ordered InTe₀.₅Se₀.₅ [No. 187]
functional: r²SCAN+rVV10
E_f: -0.53 eV per atom

Th2Zn17-type Al₂Fe₁₅Sm₂ [No. 166]
functional: r2SCAN meta-GGA
remark: 4f moments left out
net magnetic moment μ: 1.94 Bohr magnetons per atom

O₄TiV [No. 2]
functional: r²SCAN+U
maximum local moment m_max: 0.76 μB
magnetic polarization J: 0.19 T
energy gain of the FM state over the most stable alternative spin configuration: 1.1 meV per magnetic atom

CrN₃Sr₃ [No. 176]
functional: PBEsol+DMFT at 600 K, paramagnetic
DMFT mass enhancement 1/Z: 1.08
DMFT-calculated electronic heat capacity coefficient per f.u.: 5.2 mJ/(mol K²)
DMFT instantaneous local magnetic moment: 1.66 μB
long-time μ_loc (DMFT): 0.13 μB
DMFT spectral gap in the paramagnetic state: 0.0 eV

CuZn2AlS4 [I-42m]
functional: r2SCAN meta-GGA
ρ: 3.83 g/cm³
decomposition energy ΔEd (compound minus competing phases): 1 meV per atom
energy of cohesion: 3.76 eV per atom

PtSnTe [P213]
functional: HSE06 hybrid DFT
E_f: -0.63 eV per atom

ReTaTi₄ [No. 123]
functional: r2SCAN meta-GGA
average volume per atom: 16.8 A^3/atom

C₄N₄S₃ [No. 60], (001) surface
functional: r²SCAN+rVV10
specific surface energy: 0.16 J/m^2

ZnIn2Se4 [I-4]
functional: r2SCAN meta-GGA
average volume per atom: 27.5 A^3/atom
experimental value: volume 26.60 Å³/atom (diffraction)

Al₅CoMn [No. 123]
functional: GGA-PBEsol
maximum local moment m_max: 2.69 μB
magnetic polarization J: 0.33 T
magnitude of the spin polarization at the Fermi level: 27 %
energy gain of the FM state over the most stable alternative spin configuration: 30 meV per magnetic atom

C₃Ta₂Zr [No. 71]
functional: r2SCAN meta-GGA
modulus of rigidity: 215 GPa
Young's modulus: 522 GPa

Ge₃Os₂ [No. 116]
functional: HSE06 hybrid DFT
calculated bandgap: 1.38 eV

LiPF6 [R-3]
functional: r²SCAN+rVV10
E_f: -3.00 eV per atom
experimental value: formation enthalpy -2.975 eV/atom (298.15 K)

Zn4O3S [Pmn21]
functional: r2SCAN meta-GGA
ρ: 5.27 g/cm³
decomposition energy ΔEd (compound minus competing phases): 44 meV per atom
energy of cohesion: 3.58 eV per atom

B33 HfNi [Cmcm]
functional: r2SCAN meta-GGA
bulk modulus B: 162 GPa

Mn₃N [No. 182]
functional: r2SCAN meta-GGA
remark: not an altermagnet
transport spin polarization for the optimal current direction: 0.00 %
largest altermagnetic band splitting: 0.00 eV
mean altermagnetic spin-splitting energy ⟨ΔE⟩: 0.000 eV